Simulation summary

MgAs2O6 (P-31m); r2SCAN meta-GGA; cell volume per atom 10 Å³ per atom
CuVO3 (R3c); r²SCAN+U; cell volume per atom 10 Å³ per atom
TaV3B6 (Amm2, #38); r2SCAN meta-GGA; cell volume per atom 9 Å³ per atom
indium monotelluride-I; r2SCAN meta-GGA; cell volume per atom 33 Å³ per atom; vs measured: InTe (Fm-3m): volume = 29.22 Å³/atom (diffraction)